Calculated properties

formula; space group; system; experiment; functional; atomic volume [Å³ per atom]
HfTiNbVN4; P2/m; -; -; DFT-PBEsol; 10.0
magnesia; Fm-3m; -1.5% uniaxial strain along [110]; unstrained MgO (Fm-3m): volume = 9.35 Å³/atom (300 K, diffraction); DFT-PBE; 9.5
ZrOS; P213; -; volume = 15.40 Å³/atom (diffraction); PET-OMat-S+D3(BJ) (machine-learned potential); 15.4
NaLuTi2O6; Amm2; at 7.5 GPa; -; CHGNet 0.3.0 (machine-learned potential); 11.3
ZrNbSi2; Pmmm; at 2.5 GPa; -; DFT-PBEsol; 16.2
bismuth antimonate; P21/c; -; BiSbO4 (C2/c): volume = 12.86 Å³/atom (293 K, diffraction); SevenNet-l3i5+D3(BJ) (machine-learned potential); 14.8
ZnGaAlSe4; I-4; -; -; SevenNet-0 (machine-learned potential); 25.0
CuAl5; P-3m1; -1.5% uniaxial strain along [0001]; -; DFT-r2SCAN; 15.0
MgGeO2; P4/nmm; -; -; rev-vdW-DF2; 13.5
La2Ag4PbGa; R-3m; -; -; DFT-PBE; 23.9
Ta3VW2N6; Pmm2; -1.5% biaxial strain in the (001) plane; -; PET-OMAD-S (machine-learned potential); 9.9
Li2Zn3Te4; P-43m; +0.8% biaxial strain in the (111) plane; -; DFT-PBEsol; 26.3